Calculated properties

At the PBEsol level, hexagonal MoVSi (#189) (at 3 GPa) shows a DOS within ~0.2 eV of E_F of 0.505 states/eV per atom.

According to PET-OMat-S (machine-learned potential), InCuSnBi (P3m1) has a Hill shear modulus of 8.88 GPa, a Hill-averaged Young's modulus of 24.75 GPa, a C11 of 56.76 GPa, a C12 of 36.50 GPa, a C13 of 35.61 GPa and a C33 of 36.55 GPa.

At the PBE+D3(BJ) level, rhombohedral GaScSe2Te (#160) (on the lattice of AsGaSe2Te) (remark: doubtful: the gap is so narrow that the bands may be crossed or inverted) shows a calculated direct band gap of 1.267 eV.

According to PBE+D3(BJ), ZrTe2 (P-3m1) (+1.5% biaxial strain in the (0001) plane) has a unit cell dimension a of 3.934 Å, a c lattice constant of 6.495 Å, a mass per unit volume of 6.609 g/cc, a mean nearest-neighbour distance of 2.897 Å, a min. Zr–1NN distance of 2.897 Å and a longest Zr bond length in the first coordination shell of 2.897 Å. Experiment gives unstrained ZrTe2 (P-3m1) a = 3.945, c = 6.624 Å and a density of 6.38 g/cm³.